[r²SCAN+U+rVV10] BiCuNi2O6 (Ibca): atomic volume = 11.0 Å3/atom
[r²SCAN+U] SrLa2GeO6 (P2_1/c), no spin: atomic volume = 13.9 Å3/atom
[r2SCAN meta-GGA] WNiRu (Ama2): atomic volume = 13.3 Å3/atom
[r²SCAN+rVV10] Cu2Sn2O5 (P1): atomic volume = 12.0 Å3/atom
[r2SCAN meta-GGA] Mn2IrPd2Cu (P4/mmm): atomic volume = 13.9 Å3/atom
[r2SCAN meta-GGA] Pa2CrSi2 (Amm2): atomic volume = 19.4 Å3/atom
[r²SCAN+rVV10] Sc2SnO5 (C2/c): atomic volume = 11.6 Å3/atom
[r2SCAN meta-GGA] CsAu (P-43n): atomic volume = 40.4 Å3/atom; vs measured: CsAu (Pm-3m): volume = 38.71 Å³/atom (diffraction)
[r2SCAN meta-GGA] Cu6Sn (P63/m): atomic volume = 12.9 Å3/atom
[r2SCAN meta-GGA] Ag3ScGeO5 (P-1): atomic volume = 13.1 Å3/atom
[r2SCAN meta-GGA] W4MnSi2 (I4/mcm): atomic volume = 14.2 Å3/atom
[r2SCAN meta-GGA] Pb7C2 (R-3m): atomic volume = 25.9 Å3/atom
[r2SCAN meta-GGA] Zr2IrSn (Pnma): atomic volume = 21.3 Å3/atom
[r²SCAN+rVV10] IrZn2Sb (Cmc2_1): atomic volume = 16.9 Å3/atom
[r2SCAN meta-GGA] D022 WNi3: atomic volume = 11.6 Å3/atom
[r2SCAN meta-GGA] Cu3Co3Se8 (R-3m): atomic volume = 18.0 Å3/atom
[r2SCAN meta-GGA] Cr2V3S4 (Cm): atomic volume = 16.0 Å3/atom
[r²SCAN+rVV10] Bi3GaTe6 (C2/m): atomic volume = 34.5 Å3/atom
[r²SCAN+rVV10] BaTiS3 (Pna2_1): atomic volume = 22.6 Å3/atom; vs measured: BaTiS3 (P63/mmc): volume = 22.92 Å³/atom (diffraction)
[r²SCAN+rVV10] SiP2N4S (Pca2_1): atomic volume = 12.9 Å3/atom
[r2SCAN meta-GGA] Nb2VS4 (Pmma): atomic volume = 17.2 Å3/atom
[r²SCAN+rVV10] GaP3N6 (Pna2_1): atomic volume = 11.0 Å3/atom
[r2SCAN meta-GGA] Pt2TiGe (Pnma): atomic volume = 16.0 Å3/atom
[r²SCAN+rVV10] RhGa3P2 (Cm): atomic volume = 18.0 Å3/atom
[r²SCAN+U] Ti2GeO5 (Imma): atomic volume = 12.0 Å3/atom
[GGA-PBEsol] fluorite-type PtGa2 (Fm-3m): atomic volume = 17.3 Å3/atom; vs measured: volume = 17.21 Å³/atom (diffraction)
[optB86b-vdW] BiAlO3 (Pnma): atomic volume = 10.9 Å3/atom
[r²SCAN+U+rVV10] Fe2Sc2Sb2O9 (Pbam): atomic volume = 14.2 Å3/atom
[r2SCAN meta-GGA] SrLaFeTiSiN3 (P4/nmm): atomic volume = 15.0 Å3/atom
[r²SCAN+rVV10] PrZrCl7 (P-1): atomic volume = 28.8 Å3/atom
[r2SCAN meta-GGA] ε-Cu3Sn (Pmmn): atomic volume = 14.0 Å3/atom; vs measured: volume = 14.05 Å³/atom (diffraction)
[r2SCAN meta-GGA] BaAcMgNbO6 (F-43m): atomic volume = 13.3 Å3/atom